- FeO (Cmcm, #63): r2SCAN+U largest atomic moment 3.44 μB, magnetisation 0.00 T, lead of parallel spins over the best other order -48 meV per magnetic atom; vs experimental value: FeO (Fm-3m): ordered moment 4.03 μB (for Fe, for the composition Fe₀.₉₉O, at 8 K, by neutron diffraction, on a powder)
- Cs5Au2Bi (C2/m, #12): GGA-PBE calculated band gap 0.52 eV
- K2FeSiO4 (Pc, #7): r2SCAN+U largest atomic moment 3.33 μB, magnetisation 0.00 T, lead of parallel spins over the best other order -1 meV per magnetic atom
- DyB2C2 (P4/mbm, #127): r²SCAN formation energy -0.54 eV per atom
- K2NaFeF6 double perovskite: GGA-PBE largest atomic moment 3.92 μB, magnetisation 0.00 T, lead of parallel spins over the best other order -2 meV per magnetic atom
- NpMn2Ge2 (I4/mmm, #139): r²SCAN magnetic moment 0.00 μB per atom
- AlGe2O5(OH) (P-1): r²SCAN formation energy -2.06 eV per atom
- BaCa2Br6 (C2/c, #15): r2SCAN+rVV10 calculated band gap 5.09 eV
- A15 V3Rh: r²SCAN bulk modulus 234 GPa
- K2AgF6 (I4/mmm, #139): r2SCANh formation energy -1.97 eV per atom
- K3BiTe3 (P213, #198): r2SCAN+rVV10 formation energy -0.95 eV per atom
- Eu2InC (P4/mmm, #123): r²SCAN largest atomic moment 6.94 μB, magnetisation 0.79 T, size of the spin polarisation at Fermi level 9 %, lead of parallel spins over the best other order -9 meV per magnetic atom
- (CO2)(Cl2) (R-3m, #166): r2SCAN+D4 magnetic moment 0.00 μB per atom
- Zr2MnAl3 (P63/mmc): r²SCAN magnetic moment 0.00 μB per atom
- FePdF6 (R-3, #148): r²SCAN volume 12.7 Å³ per atom
- HgAs (Pbca, #61): r²SCAN formation energy 0.04 eV per atom
- ZnIn2S4 (Cmmm, #65): GGA-PBE formation energy -0.42 eV per atom
- LiLu3O5 (C2, #5), site: Lu1: r2SCAN+U, at the ground state's structure estimated depth of Eu²⁺'s 5d level below the conduction band 0.05 eV
- Mg2CdBi2 (P3m1, #156): r²SCAN bulk modulus 41 GPa, shear modulus 15 GPa, Young's modulus 40 GPa
- SrMgCoIn4 (P4/mmm, #123): r²SCAN density 6.21 g/cm³, cohesive energy 2.71 eV/atom, states at Fermi level 0.41 per eV per atom
- Zr5ZnSb3 (P63/mcm, #193): r²SCAN energy given off on taking up H2 0.72 eV per molecule, mass that the first step takes up as H2 0.43 %
- MnFeCu2P2 (P4222, #93): r²SCAN spin polarisation of a current along its best direction 0.0 %, largest altermagnetic splitting 0.00 eV, mean altermagnetic splitting 0.000 eV, lead of the best altermagnetic order over the best other -5.3 meV per magnetic atom
- Mn7O8 (P-42m): r2SCAN+U largest atomic moment 4.01 μB, magnetisation 0.17 T, lead of parallel spins over the best other order -95.5 meV per magnetic atom
- Mg2PtSn (F-43m, #216): GGA-PBE magnetic moment 0.00 μB per atom